HISS+SOC gives the (001) surface of Bi3GaO6 (P21/c) (16.2 Å film) (remark: doubtful: it includes the strain energy of another functional's geometry) a surface energy of 0.50 J/m2.

MS0 gives a Cd atom occupying a Ga lattice site (12-fold site) in YCu4Ga6 (P-6m2) (1 in 18) (remark: doubtful: it includes the strain energy of another functional's geometry) an energy of substitution of 0.40 eV.

r²SCAN predicts that NiTi (Pnma) has a mean atomic volume of 13.4 A^3/atom. As measured, NiTi (P21/m) has a volume of 13.64 Å³/atom (diffraction).

HSE06 gives the (100) facet of orthorhombic RuB2 (10.0 Å film) a work function Φ of 5.03 eV.

vdW-DF2 predicts that a Sn atom occupying a Fe lattice site in LiFeW2O8 (C2/c) (1 in 4) (remark: not the ground state; doubtful: it includes the strain energy of another functional's geometry) has an energy of substitution of -0.83 eV.

HSE06 gives neutral antisite Se on the S sublattice in Pb2SSe (P4/nmm) (32-atom cell, from the pure elements) (remark: doubtful: it includes the strain energy of another functional's geometry) a defect formation energy of -0.09 eV.

r²SCAN gives a neutral Kr interstitial in MgY2Pd3Al4 (P-4m2) (30-atom cell) an electronic DOS in a window of about ±0.4 eV centered on the Fermi energy of 0.469 states/eV per atom.

r²SCAN gives ErAu2In (Fm-3m) a net spin moment of 0.74 Bohr magnetons per atom.

r²SCAN predicts that CuCo2Sn2 (P2/c) has a lattice parameter a of 4.078 Å, a b lattice parameter of 7.153 Å and a c lattice constant of 5.196 Å.

HSE06 gives SrMgSn (Pnma) (remark: doubtful: it includes the strain energy of another functional's geometry) an E_f of -0.63 eV per atom.

HSE12s predicts that the (100) facet of ScRhPtIn (I-4m2) (10.7 Å film) (remark: doubtful: it includes the strain energy of another functional's geometry) has a surface energy of 1.61 J/m2.

PBEsol predicts that K2RhF6 (P-3m1) has a mean atomic volume of 14.5 A^3/atom.